r²SCAN gives Sn3Sr5 (I4/mcm) a crystal density of 4.33 g/cm³, a decomposition energy (negative if stable) of 4 meV atom⁻¹, an atomisation energy per atom of 3.10 eV atom⁻¹ and a density of states at the Fermi energy of 0.17 per eV per atom.
HSE predicts that Cu3NaS2 (P21/m) has a calculated direct gap Eg^dir of 2.17 eV.
r²SCAN gives CMnY (P42/nnm) a formation energy of -0.34 eV atom⁻¹.
r²SCAN gives FeNiAl2 (Fm-3m) an energy change from FM to the most stable non-FM ordering of -107 meV per magnetic atom.
r2SCAN+U gives Mg3O5V2 (R3m) a decomposition energy (negative if stable) of 33 meV atom⁻¹.
When KO8W2Y (C2/c) is measured, the volume is 13.10 Å³/atom (diffraction). HSE gives KO8W2Y (P4/nnc) a volume of 14.8 Å³/atom.
r²SCAN predicts that Ba2NbO6Rh (Fm-3m) has a volume of 13.3 Å³/atom.
r²SCAN gives Cr3O8 (P-1) a formation energy of -1.78 eV atom⁻¹.
r²SCAN gives LiSe3W3 (Pmna) a crystal density of 8.49 g/cm³, a decomposition energy (negative if stable) of 125 meV atom⁻¹ and an atomisation energy per atom of 5.24 eV atom⁻¹.
r²SCAN gives Cu2HfS2Te (C2/m) a volume of 20.5 Å³/atom.
r²SCAN predicts that Sr12(O2)13 (P-1) has a formation energy of -1.96 eV atom⁻¹.
Experimentally, O7Si2Y2 (P-1) has a density of 4.18 g/cm³ (α, theoretical (X-ray) density). r²SCAN gives α-O7Si2Y2 (P-1) a crystal density of 4.37 g/cm³, a decomposition energy (negative if stable) of 7 meV atom⁻¹ and an atomisation energy per atom of 6.90 eV atom⁻¹.
r2SCAN+U predicts that Li4Fe3VO8 (R-3m) has a calculated band gap of 0.39 eV.
HSE gives CdRbSb (P-6m2) a calculated direct gap Eg^dir of 0.76 eV.
HSE gives Ag4BeF4 (I-42m) a volume of 15.9 Å³/atom.
r²SCAN predicts that K2Ca3Ge8 (P1) has a calculated band gap of 1.39 eV.